Simulation summary

rhombohedral SrIn2SnO6 (R-3, No. 148) by DFT (r2SCAN) => electron effective mass 0.34 m_e
orthorhombic Hf2WN3 (Immm, No. 71) by DFT (r2SCAN) => lowest optical phonon frequency at Γ (imaginary shown as negative) -115.8 cm-1
BaCaO2 (P63/mmc) by DFT (r2SCAN) => lowest optical phonon frequency at Γ (imaginary shown as negative) 68.43 cm-1, average high-frequency dielectric constant 3.973, static refractive index n(0) averaged over directions 1.993, extraordinary minus ordinary refractive index 0.008
tetragonal FeCo2PdN (P4/mmm, No. 123) by DFT (PBEsol) => DOS within ~0.2 eV of EF 0.913 states/eV per atom, spin polarization around the Fermi energy -60.94 %, arithmetic mean of the Voigt and Reuss shear moduli 109.6 GPa, modulus of elasticity (Hill average) 284.9 GPa, C11 431.1 GPa, C12 152.9 GPa
monoclinic YHOSe (P21/m, No. 11), -4.5% biaxial strain in (001), no Poisson relaxation by DD-r2SCANH => calculated minimum direct band gap 4.180 eV
PbSe (P21/m), at 1.5 GPa by HISS+SOC => atomic volume 31 Å³/atom [experimental value: PbSe (Fm-3m) at ambient pressure: volume 28.45 Å³/atom (120 K, diffraction)]
cubic LiMgPtAs (F-43m, No. 216) by hybrid DFT (HSE06) => lowest optical phonon frequency at Γ (imaginary shown as negative) 18.69 cm-1
rhombohedral Ni2PtAg3Bi6 (R-3, No. 148), biaxially strained by +1% in the (0001) plane by hybrid DFT (HSE06) => atomic volume 23 Å³/atom
rhombohedral Sn2O3 (tin sesquioxide) (R-3, No. 148), biaxially strained by +1.2% in the (0001) plane by r2SCAN+rVV10 => atomic volume 17 Å³/atom
tetragonal Pb2SnGeP4 (I-4, No. 82) by PET-MAD-S 1.6 (machine-learned potential) (remark: doubtful: the cell is unstable against strain in DFT) => C11 98.12 GPa, C12 53.16 GPa, C13 36.40 GPa, C33 30.60 GPa, C44 16.45 GPa
hexagonal In2TeSe (P-6m2, No. 187) by rVV10 => lowest optical phonon frequency at Γ (imaginary shown as negative) 18.91 cm-1
tetragonal CuAgCoBr4 (I-4, No. 82) by LDA+U => magnetic moment per atom 0.4 Bohr magnetons per atom